Computed values

deposition of solid Mo from gaseous MoBr4 and BH3 by MoBr4 + 2 BH3 → Mo + 2 BHBr2 + 2 H2, with all other species gaseous by CCSD(T) with measured sublimation enthalpies => ΔH_r at 298 K -3.12 eV
Ta in #229, under a constant hydrostatic tension of 2 GPa, in tension along [111], other stresses relaxed, stress and strain counted from the hydrostatic state by r²SCAN (remark: the structure may change to another form before the highest stress; past the first instability in r2SCAN) => H(ε = 20%) − H(ε = 0) in tension 252.1 meV atom⁻¹, H(ε = 22.5%) − H(ε = 0) in tension 307.1 meV atom⁻¹, H(ε = 25%) − H(ε = 0) in tension 366.1 meV atom⁻¹, H(ε = 27.5%) − H(ε = 0) in tension 428.9 meV atom⁻¹, H(ε = 30%) − H(ε = 0) in tension 494.8 meV atom⁻¹, H(ε = 32.5%) − H(ε = 0) in tension 562.7 meV atom⁻¹
rearranged form of amorphous SiO2 with OH, after replacing 4.1 OH per nm² by F, reaction OH(surface) + 1/2 F2(g) → F(surface) + 1/2 O2(g) + 1/2 H2(g), 1.45 nm² cell by rev-vdW-DF2//r²SCAN+rVV10 (remark: not checked against measurements; a rebuilt layer, which a real surface needn't reach; one patch of a glass that a learned potential made) => coverage-averaged reaction energy, 0 → this coverage -0.58 eV
diamond cubic Si, Au on a lattice site paired with H in an interstitial position, charge -1, spin 1/2, about C1 symmetry, nucleus: Si with 3 Si at 2.32 to 2.34 Å, 1 H at 2.40 Å and 1 Au at 2.41 Å, 4.08 Å from the atom with the most spin by DD-PBE0 on HSE06 geometries (remark: rough, as it's sensitive to the k-mesh; the isotropic part lacks core polarization) => Si-29 contact hyperfine constant 19.2 MHz, axial spin-dipolar term b of the ²⁹Si A-tensor (A∥ = a_iso + 2b) 1.16 MHz
removal of one neutral PF3 fragment from the free RuH2(PF3)4⁻ ion to leave RuH2(PF3)3⁻ by ωB97M-V//ωB97X-D3(BJ) (remark: not checked against measurements) => dissociation energy D_0 0.31 eV
bare Mo(110) versus amorphous Si3N4 with 4.3 NH2 and 4.3 NH per nm², initial uptake of Mo(CO)6 after the inhibitor acetylacetone (enol) (100 Pa; a full layer wherever it stays), precursor at 10 Pa by transition-state theory on optB88-vdW//r²SCAN+rVV10 (no better than guessing on published processes) (remark: r2SCAN+rVV10 missed its lab check on sticking probabilities; first steps on ideal surfaces, not a film's selectivity; one patch of a glass that a learned potential made; the limits are for a further step that takes 1 s or no time; the slab has a lower form; this approach missed its lab check on selectivity; uptake on Mo(110) is rough) => minimum log10 ratio of the uptake rate on Mo(110) to that on Si3N4 at 150 °C -13.6, minimum log10 ratio of the uptake rate on Mo(110) to that on Si3N4 at 250 °C -13.3, minimum log10 ratio of the uptake rate on Mo(110) to that on Si3N4 at 350 °C -11.8, upper limit of the log10 uptake-rate ratio Mo(110)/Si3N4 at 150 °C -6.0, upper limit of the log10 uptake-rate ratio Mo(110)/Si3N4 at 250 °C -5.7, upper limit of the log10 uptake-rate ratio Mo(110)/Si3N4 at 350 °C -5.4
Ta(NH)F5(a) + H(a) → Ta(NH)F4(a) + HF(a) on an ε-TaN(10-11) slab terminated by N atoms by harmonic transition-state theory on RPBE//rev-vdW-DF2 (remark: freeing the products takes more than this barrier; the barrier may be far too high, as the path may not begin at the reactant's lowest pose; only an estimate, as no saddle converged; a reactant or product has no intact minimum) => lg(k_f/s⁻¹) at 200 °C, site-normalised, unit coverages -2.8, lg(k_f/s⁻¹) at 300 °C, site-normalised, unit coverages -0.1, lg(k_f/s⁻¹) at 400 °C, site-normalised, unit coverages 1.8
C in an interstitial position at the (011) twin GB of C54 TiSi2, one solute atom per 1.13 nm², with a the shortest axis and c the longest by GGA-PBEsol (remark: not checked against measurements; the fracture surfaces are metastable) => Rice-Wang embrittlement energy per solute atom, signed negative for embrittlers and positive for cohesion enhancers, solute not redistributed after cleavage -1.50 eV
(2×2)-O/Ru(0001) (0.25 ML, hcp hollow), I atom (bonded to Ti, and to Ru of the surface) of intact adsorbed TiI4, coverage 0.99 per nm² by PBEsol ΔSCF on r²SCAN+rVV10 geometries (remark: its lab check passed, but had no case like this; partly dissociated, with a bond stretched by over 18%; at best metastable, as a reacted form is lower; a bond of the surface opens) => binding energy of the I 3d5/2 photoemission line (zero at the Fermi level, calibrated using one measured line) 619.42 eV
Ag in Fm-3m, free-standing 3.05 nm thick (110) film, 21 atomic layers, 300 K, current along [1-10], by projection on atomic spheres by r²SCAN => layer-resolved ballistic conductance fraction (layer 1 from the top) 4.5 %, layer-resolved ballistic conductance fraction (layer 2 from the top) 4.7 %, layer-resolved ballistic conductance fraction (layer 3 from the top) 4.8 %, layer-resolved ballistic conductance fraction (layer 4 from the top) 4.8 %, layer-resolved ballistic conductance fraction (layer 5 from the top) 4.8 %, layer-resolved ballistic conductance fraction (layer 6 from the top) 4.8 %
ligand-dissociation step W(CH3C(CH2)(CH3)N)* ⟶ W* + CH3C(CH2)(CH3)N* at the W(110) surface by RPBE//rev-vdW-DF2 (remark: this method puts whole depositions too far uphill) => Δ_rE for separately adsorbed species -0.25 eV
the gas-phase reaction Si(CH3)3(NHSi(CH3)3) + Si(OH)(CH3)(OSiH3)2 → Si(CH3)(OSiH3)2(OSi(CH3)3) + Si(CH3)3(NH2), second reactant: a molecular model of a silanol beside a methyl; surface modeled: a low-k organosilicate by ωB97M-V//ωB97X-D3(BJ) (remark: not checked against measurements) => enthalpy of activation at 298 K (singlet pathway, from separated reactants) 57.5 kJ mol⁻¹
Al substituting for W in amorphous W36Si14N50, mean over sites by RPBE on r²SCAN geometries (remark: not checked against measurements; a learned potential made the glass; the glass settled further at some sites; sites were chosen for an easy hop of the host's atom) => jump barrier into an adjacent tungsten vacancy 0.83 eV
electron-impact cracking of HNCO gas to NCO⁺ + H + 2e⁻, parent molecule: isocyanic acid by r²SCAN-D4//ωB97X-D3(BJ) => 0 K thermochemical threshold energy 16.34 eV
Li2AgAl intermetallic in #216 by RPBE => lattice parameter a 6.387 Å [lab value: a = 6.35 Å]
bare a-InGaZnO4, Cl atom (bonded to Hf, and to Zn of the surface) of intact adsorbed HfCl4, coverage 0.86 per nm² by r²SCAN ΔSCF on r²SCAN+rVV10 geometries (remark: not checked against measurements; one small patch, and a learned potential made the glass) => ΔBE(Cl 2p3/2) vs. Cl bonded to Hf in HfCl4(g) -1.13 eV, Cl 2p3/2 BE shift, initial-state part (reference: Cl bonded to Hf in gas-phase HfCl4) 0.13 eV, screening contribution to the Cl 2p3/2 binding energy shift with respect to Cl bound to Hf in gaseous HfCl4 -1.26 eV
Pca2₁ ZrO2 with 6.25% Sc on cation sites, compensated by vacancies on 1.56% of O sites, stress-free, one quasi-random Zr30Sc2O63 cell, uniform polarization reversal with oxygen crossing the cation planes, through Pbcm by HSE06 on r²SCAN+rVV10 geometries => calculated energy band gap (at the transition state) 4.8 eV
solid-to-gas transition of CrO2F2, layered structure, space group P21/c, 4 formula units per primitive cell by rev-vdW-DF2 (remark: this method missed its lab check on differences between like compounds; the volume may be wrong, to judge by measurements; the crystal's bond lengths may be wrong, to judge by measurements) => ΔZPVE (solid → vapor) -2.7 kJ mol⁻¹
w-AlN, substitutional Zr on the Al site, charge +1, no free-carrier scattering, 1e20 defects/cm³ by PBEsol (partly with r²SCAN force constants) + T-matrix and Boltzmann transport (remark: the same calculation in r2SCAN missed its lab check on dopants that give free carriers; the defect's scattering is probably a little low) => mean phonon scattering rate at 2 THz due solely to defect-induced IFC changes 0.58 ns⁻¹, mean phonon scattering rate at 3 THz due solely to defect-induced IFC changes 3.4 ns⁻¹, mean phonon scattering rate at 4 THz due solely to defect-induced IFC changes 14 ns⁻¹, mean phonon scattering rate at 6 THz due solely to defect-induced IFC changes 91 ns⁻¹, mean phonon scattering rate at 8 THz due solely to defect-induced IFC changes 51 ns⁻¹, mean phonon scattering rate at 12 THz due solely to defect-induced IFC changes 24 ns⁻¹
polar orthorhombic Pca2₁ HfO2 with Al on an Hf site paired with a vacant O site at the 180° domain wall on (100), with the tetragonal pattern reversed and the polar layers in register, charge +1, defect at (0, 0, 0) and (0.25, -0.25, 0.25) of the non-polar parent's cell, 3-fold O site, one defect per 51 Å² of wall, wall moving with oxygen crossing the cation plane by PBEsol on r²SCAN+rVV10 geometries (remark: not checked against measurements) => energy barrier for moving the defect-free domain wall over the same wall area 0.103 eV
electron-attachment-induced cleavage of vapor-phase PtCl2 into neutral PtCl and the atomic chlorine anion by r²SCAN-D4//ωB97X-D3(BJ) (remark: not checked against measurements) => 0 K thermochemical threshold energy 0.57 eV
monoclinic HfO2 in #14, Ta in an interstitial position, net spin 0 μB at charge +3 and 1 μB at charge +2 by HSE (remark: the spin is unsure; a lower electronic state was found; such barriers missed their lab check, and real ones can be far lower) => ΔE_b for electron capture, q = +3 (classical, from potential energy curves along the configuration coordinate) 0.64 eV, Marcus electron-capture barrier, q = +3 0.53 eV
a-SiCN:H with 39 at.% H (modeled as Si36N22C28H54), reaction Si-N + H2S → Si-SH + H-N of one molecule with one Si-N bond, at one 1.79 Å bond picked for a low product, with the attacked Si bonded to 4 N, and the leaving N to 3 Si at angles of 112° and 127° to the bond by PBE0-D3(BJ) on r²SCAN+rVV10 geometries (remark: the same calculation in r2SCAN+rVV10 missed its lab check on reaction energies; the glass is a bond-switching model) => reaction energy relative to the gas-phase molecule and the pristine glass (negative = exothermic) -1.31 eV
Sc-substituted wurtzite GaN (16.7% cation-site substitution), (0001) film at -2% biaxial strain, one quasi-random Ga40Sc8N48 cell by r²SCAN+rVV10 (remark: this method missed its lab check) => ε_∞,⊥ 5.49, ion-clamped dielectric constant parallel to c 5.75
wurtzite GaN with 16.7% Zn and 16.7% Hf on the cation sublattice, (0001) film at +2% biaxial strain, one quasi-random Ga32Zn8Hf8N48 cell by DFT-LDA (remark: not checked against measurements) => thickness-mode electromechanical coupling coefficient kt² 15.0 %
N(CH3)2(ads) on Si-terminated t-MoSi2(112) with preadsorbed Si (15.7 nm⁻²), 1.65 nm² cell by optB88-vdW//rev-vdW-DF2 (remark: the same calculation in rev-vdW-DF2 missed its lab check on clean surfaces; the surface itself rearranges; the layer rearranges into a lower form than its reference; the search may have missed a lower arrangement of the layer; the layer is metastable) => E_f [CH4(g)/NH3(g)/H2(g) reference] -0.28 eV
tetragonal (P42/nmc) HfO2 with Zr on 75% of the cation sites, stress-free, one quasi-random Zr24Hf8O64 cell by HSE06 on r²SCAN+rVV10 geometries (remark: not checked against measurements) => offset of the highest occupied level from that of the polar Pca2_1 phase, aligned at the anions -0.21 eV, ΔE_CBM vs polar Pca21 phase (anion alignment) 0.01 eV
acidic hydrolysis of SiH3-Cl with H3O⁺ in aqueous solution (Si–Cl bond scission), 3 further explicit waters, etchant at 1 mol/L, associative path by r²SCAN-D4/SMD//B3LYP-D4 (remark: this method missed its lab check; probably too high, as the hydronium must stay beside the bond) => G_rel of the reactant complex (RC) at 25 °C, with the infinitely separated reactants set to zero 33.4 kJ mol⁻¹, free energy of the adduct intermediate relative to the isolated reactants at 25 °C 50.6 kJ mol⁻¹, G(TS2) − G(separated reactants) for Si–Cl bond breaking with H transfer at 25 °C 55.3 kJ mol⁻¹, free energy of the product complex with respect to the isolated reactants at 25 °C 37.7 kJ mol⁻¹
Cl-passivated Si(001)-2×1, reaction BH3(g) + Cl* → BH2* + HCl(g) (exchange with a surface group; the two bonds swap partners) at a surface Ge atom next to Si, 2.36 nm² cell by rev-vdW-DF2//r²SCAN+rVV10 (remark: not checked against measurements) => reactant E_ad (negative for exothermic adsorption) -0.33 eV, ΔE_rxn (separated reactants → separated products) 0.35 eV, E(adsorbed products before desorption) − E(separated reactants) -0.11 eV, gaseous product desorption energy 0.46 eV
gas-phase dissociative ionization e⁻ + AlMe(dmae) → Al(dmae) + CH3⁺ + 2 e⁻, dmae: 2-dimethylaminoethoxo by B2GP-PLYP-D3(BJ)//ωB97X-D3(BJ) (remark: not checked against measurements) => 0 K thermochemical threshold energy 11.56 eV
elementary step *Pt(acac)2 → *Pt(acac) + *acac on the Pt(111) facet, acac: acetylacetonate by RPBE//rev-vdW-DF2 (remark: DFT didn't follow the whole path; the saddle is mainly another motion than the bond's breaking) => apparent activation barrier, referenced to the gas-phase reactant 1.29 eV
Co in #194, N–vacancy complex, ferromagnetic, N next to 5 Co, including the vacancy's formation, N taken from N2 gas by PBEsol on rescaled RPBE geometries (remark: not checked against measurements) => energy of solution ΔE_sol (ZPE not included) 1.71 eV, ZPE-corrected solution energy (ZPE from RPBE) 1.74 eV